Sc2ZrTiCu8 (I4/mmm), on the lattice of Sc2ZrTiAg8; r2SCAN; lowest ω_opt(Γ) (< 0 if imaginary) 26.75 cm⁻¹
LaNiSn2Ge (I4mm, No. 107); r2SCAN+rVV10; heat of formation -0.59 eV/atom
Ba2SrCa7Cd2 (I4mm, No. 107); r2SCAN (remark: without LO-TO splitting); top zone-centre optical mode 165 cm⁻¹
NaLiCdSiS2Se2 (P1, No. 1); PBEsol; lowest ω_opt(Γ) (< 0 if imaginary) 54.20 cm⁻¹; one-third of the trace of the high-frequency dielectric tensor 5.147; long-wavelength refractive index n∞ averaged over polarisation directions 2.269
Cd2Hg2ZnS5 (R3m, No. 160); HISS+SOC; V/N 24.0 Å³/atom
NaSr2LaSe4 (P2/m, No. 10), -1.5% biaxial (001) strain at constant perpendicular cell length; r2SCAN (remark: without LO-TO splitting); top zone-centre optical mode 186 cm⁻¹
CuFe2IO6 (R3); PBEsol (remark: doubtful); electron effective mass 2.33 m₀
MoNi4 (R-3m, No. 166); PBEsol; V/N 11.5 Å³/atom; vs experimental value: MoNi4 (I4/m): volume = 11.66 Å³/atom (diffraction)
Zr3Ti3CuSe2 (P-62m, No. 189); r2SCAN+rVV10; V/N 17.4 Å³/atom
InAlN2 (P3m1, No. 156), under biaxial strain of +1% in the (11-20) plane; GW (G0W0@r2SCAN); calculated Eg 2.00 eV; vs experimental value: Al0.5In0.5N (alloy, wurtzite, P63mc): optical gap = 2.56 eV (film, sputtered on sapphire, degenerate n-type 10^20-10^21 cm-3, Burstein-Moss shifted)
PbCrF6 (R-3, No. 148), lattice fixed to that of CaCrF6; PBEsol; mean distance to the closest neighbouring atom 1.903 Å; mean distance between the lead site and the 6 closest atoms 2.441 Å
Lu2Sc2N2O3 (Cm, No. 8); SevenNet-l3i5 (machine-learned potential); arithmetic mean of the Voigt and Reuss shear moduli 50.33 GPa; modulus of elasticity (Hill average) 132.8 GPa; maximum phonon frequency at Γ (simulation cell) 712.3 cm⁻¹; excess enthalpy over a mechanical mixture of C2/m Lu4N2O3 and C2/m Sc4N2O3 5.511 meV/atom; polycrystalline Poisson's ratio ν (Hill average) 0.319; longitudinal wave velocity of the polycrystalline aggregate 5.216 km s⁻¹
ZnPtO3 (R3c, No. 161); r2SCAN; V/N 10.6 Å³/atom
Cu2InGaO4 (C2/m, No. 12); DD-r2SCANH; calculated Eg 2.23 eV
In6NP4As (R3, No. 146); r2SCAN; V/N 24.1 Å³/atom
Al2TeSBr2 (P-1, No. 2); HSE06+D3; calculated Eg 3.77 eV
Y2IrAuC (P4/mmm, No. 123); r2SCAN; V/N 19.2 Å³/atom
Sr4TiSnO8 (C2/m, No. 12); MACE-MPA-0 (machine-learned potential); Debye temperature ΘD from the average sound velocity 459.8 K
Co2NbSi2 (I4/mmm, No. 139), under biaxial strain of +0.8% in the (100) plane; r2SCAN; V/N 12.7 Å³/atom
ZnGeO3 (Amm2, No. 38), +0.8% uniaxial strain parallel to [010]; PBEsol (remark: without LO-TO splitting); top zone-centre optical mode 808 cm⁻¹
SrSc2HfO6 (R3, No. 146); MACE-MPA-0 (machine-learned potential); incompressibility 136 GPa
Tl4Au4Se2TeS (Imm2); r2SCAN+SOC; V/N 29.8 Å³/atom
Sr2ZnO2Br2 (C2/m, No. 12), under biaxial strain of +1% in the (100) plane; PBEsol; lowest ω_opt(Γ) (< 0 if imaginary) 58.21 cm⁻¹; one-third of the trace of the high-frequency dielectric tensor 3.857; long-wavelength refractive index n∞ averaged over polarisation directions 1.964
Cd4SSeTe2 (R3m, No. 160), under biaxial strain of -0.5% in the (0001) plane; HSE06; V/N 30.9 Å³/atom
Ti3VCr2N6 (C2/m); HSE06; calculated Eg 0.00 eV
ε1-Cu3Ge (Pmmn), -1.5% uniaxial strain along [001]; r2SCAN; cell length a 4.194 Å; lattice constant b 5.281 Å; c lattice constant 4.453 Å; crystal density 8.864 g/cm3; mean distance to the closest neighbouring atom 2.556 Å; shortest Cu nearest-neighbour distance 2.547 Å; vs experimental value: Cu3Ge (Pmmn): a = 4.2 Å (on the paper's own axes)
TiRuNiAl (F-43m); LDA; mean density of states in a window of roughly ±0.2 eV centred on EF 0.720 states/eV per atom; average Fermi velocity 3.343 10⁵ m/s
In4AlSb5 (R3m, No. 160); PBEsol; lowest ω_opt(Γ) (< 0 if imaginary) 25.24 cm⁻¹
SrLa2Se3 (P-3m1, No. 164); MS0; heat of formation -2.12 eV/atom
W2SiGe (Cmmm, No. 65); LDA; mean density of states in a window of roughly ±0.2 eV centred on EF 0.655 states/eV per atom; average Fermi velocity 6.703 10⁵ m/s
zinc-blende BeSe (F-43m, No. 216); PBEsol; one-third of the trace of the high-frequency dielectric tensor 6.122; long-wavelength refractive index n∞ averaged over polarisation directions 2.474; optical birefringence (extraordinary minus ordinary) 0.000; vs experimental value: electronic permittivity = 6.1
KVBr4Cl2 (I-4m2, No. 119); vdW-DF3-opt1 (remark: doubtful: the cell and its end members may not have kept one structure); excess enthalpy over a mechanical mixture of F-43m KVCl6 and F-43m KVBr6 -11.39 meV/atom